When La2RuRh3P4 [P-4m2, no. 115] is calculated with DFT (r2SCAN), the colour CIELAB (L*) is 73, the colour CIELAB (a*) is 0.00, the colour CIELAB (b*) is 3 and the colour CIELAB (C*) is 3.
We ran r2SCAN shifted to the HSE06 gap on Ag2Sc2PaS6 [C2/m, no. 12] and found that its refractive index at 589 nm (at 27° from c) is 2.08, its refractive index at 589 nm (at 19° from a) is 2.38 and its refractive index at 589 nm (along b) is 2.44.
When BaSrPd3P3 [Immm, no. 71] is calculated with DFT (r2SCAN), the absorption of a small sphere in water (400 to 700 nm) is 16 μm²/μm³ and the absorption of a small sphere in water (700 to 1350 nm) is 9.1 μm²/μm³.
When Mg2MnTe3 [Cc] is calculated with r2SCAN+rVV10, the mean Bader charge (Mg) is 1.60 e, the mean Bader charge (Mn) is 0.99 e and the mean Bader charge (Te) is -1.40 e.
We ran r2SCAN+U+rVV10 on Mn3Sb2O4I4 [Cmce, no. 64] and found that its electron effective mass is 1.90 electron masses.
When K2Hg2Te2Se [C2/m, no. 12] is calculated with r2SCAN+rVV10 shifted to the HSE06 gap, the refractive index at long wavelengths is 2.80, the electronic permittivity is 7.82, the refractive index at 589 nm is 3.21, the birefringence at long wavelengths is 0.529, the birefringence at 589 nm is 0.928 and the onset of direct absorption at 1 per μm is 1.40 eV.
We ran DFT (r2SCAN) on CmCO [C2/m, no. 12] and found that its sizes of spin moments (with spin-orbit coupling, Cm) is 6.15 μB.
We ran DFT (r2SCAN) on Sc4CoRh2Zn [R-3m, no. 166] and found that its electrons per atom (filled shells, Zn 3d) is 9.9 and its band centre from the Fermi level (filled shells, Zn 3d) is -7.41 eV.
We ran DFT (r2SCAN) on MgNi2RuC [P4/mmm, no. 123] and found that its absorption of a small sphere in water (400 to 700 nm) is 21 μm²/μm³ and its absorption of a small sphere in water (700 to 1350 nm) is 3.9 μm²/μm³.
When Sr2CoSbO6 [I4/mmm] is calculated with r2SCAN+U shifted to the HSE06 gap, the refractive index at long wavelengths is 2.09, the electronic permittivity is 4.37, the refractive index at 589 nm is 2.20, the birefringence at long wavelengths is 0.200, the birefringence at 589 nm is 0.277 and the Abbe number is 11.
In experiments on DyNbO4 (C2/c), the band gap is 4.93 eV (monoclinic fergusonite, powder, UV-vis diffuse reflectance). We ran hybrid DFT (HSE06) on M-DyNbO4 (remark: 4f levels left out) and found that its computed least direct gap is 5.38 eV.
We ran DFT (r2SCAN) on Mo6Cr7 [R-3m, no. 166] and found that its resistivity times mean free path along worst axis is 14.5 ×10⁻¹⁶ Ω m².
We ran DFT (r2SCAN) on CsBe2P3O10 [C2/c] and found that its electron mass (at 4° from [10−1]) is 0.53 m_e, its electron mass (along b) is 0.54 m_e and its electron mass (at 15° from [101]) is 0.56 m_e.
When K3Ca2PaTe6 [C2/m, no. 12] is calculated with r2SCAN shifted to the HSE06 gap+SOC, the refractive index at long wavelengths is 2.35, the electronic permittivity is 5.53, the refractive index at 589 nm is 2.65, the birefringence at long wavelengths is 0.109, the birefringence at 589 nm is 0.212 and the onset of direct absorption at 1 per μm is 2.23 eV.
When U4CoGa12 [Im-3m, no. 229] is calculated with DFT (r2SCAN) (remark: metallic, and in good metals electrons carry most of the heat), the bulk over shear modulus is 1.32, the longitudinal sound speed is 4.49 km/s, the transverse sound speed is 2.76 km/s, the mean sound speed is 3.04 km/s, the Debye temperature is 343 K and the minimum lattice thermal conductivity is 0.80 W/(m K).
We ran r2SCAN+rVV10 on BaAu2P [I-4m2] and found that its elastic constant (C11) is 155 GPa, its elastic constant (C12) is 35.6 GPa, its elastic constant (C13) is 43.0 GPa, its elastic constant (C33) is 131 GPa, its elastic constant (C44) is 24.1 GPa and its elastic constant (C66) is 20.5 GPa.
When RbSr2SbCl8 [P2/m] is calculated with r2SCAN+rVV10, the nearest neighbours (Sb–Cl) is 2.64 Å, the nearest neighbours (Sr–Cl) is 2.84 Å and the nearest neighbours (Rb–Cl) is 3.09 Å.
When CaNi2Sb2 [C2/m, no. 12] is calculated with hybrid DFT (HSE06), the computed band gap is 0.00 eV.
When Mo2Mn6P3 [Pmmn, no. 59] is calculated with DFT (r2SCAN), the volume is 12.8 Å³ per atom.
We ran DFT (r2SCAN) on Ag2MoO5 [C2/c, no. 15] and found that its density is 5.30 g/cm³.
We ran DFT (r2SCAN) on VRhIrPt [Pmmm, no. 47] and found that its elastic constant (C44) is 209 GPa, its elastic constant (C55) is 222 GPa and its elastic constant (C66) is 217 GPa.
We ran DFT (r2SCAN) on Sr2Cu3Ga4Al [P-4m2, no. 115] (remark: metallic, and in good metals electrons carry most of the heat) and found that its bulk over shear modulus is 1.86, its longitudinal sound speed is 4.54 km/s, its transverse sound speed is 2.54 km/s, its mean sound speed is 2.83 km/s, its Debye temperature is 314 K and its minimum lattice thermal conductivity is 0.75 W/(m K).
We ran DFT (r2SCAN) on Mo3RuBe8 [P3m1, no. 156] and found that its states at the Fermi level is 0.30 per eV per atom.
When FeRhCu [I4mm] is calculated with DFT (r2SCAN), the computed band gap is 0.00 eV.